First-principles data

Task: estimate the PBEsol result for PdNiV4 (space group Cmmm, orthorhombic) (+3% biaxial strain in the (001) plane, other dimensions held) (remark: without LO-TO splitting).
Answer: highest optical phonon frequency at Γ 270 cm⁻¹

Q: What does PBEsol give for InPtAu2 (space group I4/mmm, tetragonal) (remark: without LO-TO splitting)?
A: The highest optical phonon frequency at Γ is 147 cm⁻¹.

Q: What does EAM (force field) give for Al3NiW2 (space group R-3m, rhombohedral) (remark: doubtful: it relaxed to a cell whose proportions differ from the given one's by over 8%; without LO-TO splitting)?
A: The highest optical phonon frequency at Γ is 467 cm⁻¹.

Q: What does PBEsol give for Ge5HfN8 (space group R-3m, rhombohedral) (remark: without LO-TO splitting)?
A: The highest optical phonon frequency at Γ is 833 cm⁻¹.

Q: What does HSE06 give for NbW4Mo (space group C2/m) (remark: without LO-TO splitting)?
A: The highest optical phonon frequency at Γ is 279 cm⁻¹.

Task: estimate the MEAM (force field) result for B2 TiCo (space group Pm-3m) (+1% biaxial strain in the (110) plane) (remark: without LO-TO splitting).
Answer: highest optical phonon frequency at Γ 311 cm⁻¹

Task: estimate the r²SCAN result for Rb2ThPbSeS3 (space group Pm) (remark: without LO-TO splitting).
Answer: highest optical phonon frequency at Γ 273 cm⁻¹

Q: What does rigid-ion Morse (force field) give for SnGeSiO6 (space group P312, trigonal) (-1.5% biaxial strain in the (0001) plane) (remark: without LO-TO splitting)?
A: The highest optical phonon frequency at Γ is 928 cm⁻¹.

Task: estimate the PET-OMAD-S (machine-learned potential) result for ZnTi2Zr3 (space group P4/mmm, tetragonal) (remark: without LO-TO splitting).
Answer: highest optical phonon frequency at Γ 211 cm⁻¹

Q: What does rev-vdW-DF2 give for Al4P3As (space group P3m1, trigonal) (remark: without LO-TO splitting)?
A: The highest optical phonon frequency at Γ is 450 cm⁻¹.

Q: What does PET-OMat-S (machine-learned potential) give for Ag2CuSr3As3 (space group R32, rhombohedral) (at 4 GPa) (remark: without LO-TO splitting)?
A: The highest optical phonon frequency at Γ is 235 cm⁻¹.

Task: estimate the PET-OMat-S (machine-learned potential) result for GaIn4As3Sb2 (space group R3m, rhombohedral) (at 3 GPa) (remark: without LO-TO splitting).
Answer: highest optical phonon frequency at Γ 220 cm⁻¹

Q: What does r²SCAN give for Co2KP2 (space group I4/mmm, tetragonal) (remark: without LO-TO splitting)?
A: The highest optical phonon frequency at Γ is 400 cm⁻¹.

Q: What does SevenNet-0 (machine-learned potential) give for ZnCd3SeTe3 (space group R3m, rhombohedral) (-1.5% biaxial strain in the (10-10) plane) (remark: without LO-TO splitting)?
A: The highest optical phonon frequency at Γ is 191 cm⁻¹.

Task: estimate the PBEsol result for InNi2Nb (space group P4/mmm, tetragonal) (remark: without LO-TO splitting).
Answer: highest optical phonon frequency at Γ 250 cm⁻¹

Task: estimate the r2SCAN+D3(BJ) result for ZrTiTe4 (space group C2/m) (at 3 GPa) (remark: without LO-TO splitting).
Answer: highest optical phonon frequency at Γ 267 cm⁻¹

Task: estimate the r²SCAN result for Li5LuF8 (space group I-4m2, tetragonal) (remark: without LO-TO splitting).
Answer: highest optical phonon frequency at Γ 566 cm⁻¹

Q: What does rVV10 give for BiTeBr (space group P21/m, monoclinic) (remark: without LO-TO splitting)?
A: The highest optical phonon frequency at Γ is 146 cm⁻¹.
When BiTeBr (ambient-pressure layered phase, BiTeI type, P3m1) is measured, the highest zone-centre phonon is 152 cm⁻¹ (single crystal, 300 K, Raman spectroscopy).

Q: What does MACE-MPA-0 (machine-learned potential) give for NiCoLaAs2 (space group I-4m2, tetragonal) (remark: without LO-TO splitting)?
A: The highest optical phonon frequency at Γ is 231 cm⁻¹.

Task: estimate the r²SCAN result for AlNi7 (space group I4/mmm, tetragonal) (-1.5% biaxial strain in the (100) plane) (remark: without LO-TO splitting).
Answer: highest optical phonon frequency at Γ 352 cm⁻¹

Q: What does PBEsol give for SnHgAu2SeTe3 (space group Cm, monoclinic) (remark: without LO-TO splitting)?
A: The highest optical phonon frequency at Γ is 188 cm⁻¹.

Q: What does PBEsol give for Ge3Si3C2 (space group R3m, rhombohedral) (remark: without LO-TO splitting)?
A: The highest optical phonon frequency at Γ is 664 cm⁻¹.

Task: estimate the r2SCAN+D3(BJ)-ATM result for Ca2BiTaO6 (space group R-3) (remark: without LO-TO splitting).
Answer: highest optical phonon frequency at Γ 763 cm⁻¹

Q: What does PET-MAD-S 1.6 (machine-learned potential) give for HfZrNb2Ge2 (space group I4mm) (remark: without LO-TO splitting)?
A: The highest optical phonon frequency at Γ is 261 cm⁻¹.